{"formula": "tetragonal ordered Ga0.5Al0.5Bi", "sg": "P-4m2, tetragonal", "case": "-2% uniaxial deformation along [001]", "xc": "DFT (LDA)", "theoretical band gap [eV]": 0.0}
{"formula": "tetragonal SnTaSr2O6", "sg": "P4/mmm, tetragonal", "case": "external pressure of 5 GPa", "xc": "DFT (r2SCAN)", "theoretical band gap [eV]": 0.0}
{"formula": "GeInSbTe4", "case": "two-dimensional (2D) nanosheet, lattice fixed to that of GeBiSbTe4", "xc": "hybrid DFT (HSE06)", "theoretical band gap [eV]": 0.8}
{"formula": "delafossite AgAlO2", "sg": "R-3m", "case": "-1.2% uniaxial strain along [0001]", "xc": "DFT (PBE)", "theoretical band gap [eV]": 1.7, "experiment": "unstrained AgAlO2 (3-layer polytype, R-3m): band gap 3.2 eV (powder, diffuse reflectance)"}
{"formula": "cubic InF3", "sg": "Pm-3m, cubic", "case": "under biaxial strain of -3.6% in the (001) plane", "xc": "DFT (PBEsol)", "theoretical band gap [eV]": 4.2, "experiment": "unstrained InF3 (R-3c): band gap 8.2 eV"}
{"formula": "tetragonal ordered Ba0.5Ca0.5SnO3", "sg": "P4/mmm, tetragonal", "xc": "DFT (r2SCAN)", "theoretical band gap [eV]": 2.1}
{"formula": "monoclinic ordered GaP0.25As0.75", "sg": "Pc, monoclinic", "case": "under biaxial strain of +2% in the (010) plane", "xc": "PBE0", "theoretical band gap [eV]": 2.0, "experiment": "GaP0.25As0.75 (alloy, F-43m): band gap 1.72 eV (film, photoluminescence)"}
{"formula": "Lu2CdSe4", "sg": "Fd-3m", "case": "+0.5% biaxial strain in the (110) plane", "xc": "HSE06@PBE", "theoretical band gap [eV]": 1.4}
{"formula": "WO3", "sg": "P4/nmm", "case": "+2.25% uniaxial strain along [001], other dimensions held", "xc": "PW91", "theoretical band gap [eV]": 0.4, "experiment": "WO3 (P21/c): band gap 2.7 eV (n-type)"}
{"formula": "TaPt2Si3", "sg": "Pmc21", "xc": "optB88-vdW", "theoretical band gap [eV]": 0.0}
{"formula": "trigonal ordered AlTe0.5Se0.25S0.25", "sg": "P3m1, trigonal", "xc": "HSE06@PBE", "theoretical band gap [eV]": 1.5}
{"formula": "tetragonal Pt9Fe2Mn", "sg": "P4/mmm, tetragonal", "xc": "DFT (LDA)", "theoretical band gap [eV]": 0.0}
{"formula": "Au2PbPBi", "sg": "Amm2", "xc": "DFT (PBEsol)", "theoretical band gap [eV]": 0.0}
{"formula": "Au4OS", "sg": "P-43m", "xc": "DFT (PBE)", "theoretical band gap [eV]": 0.9}
{"formula": "SnSi7C4Ge4", "sg": "P3m1", "xc": "DFT (PBEsol)", "theoretical band gap [eV]": 0.0}
{"formula": "rhombohedral ordered In0.5Ga0.5P0.5As0.5", "sg": "R3m, rhombohedral", "xc": "DFT (PBE)", "theoretical band gap [eV]": 0.2}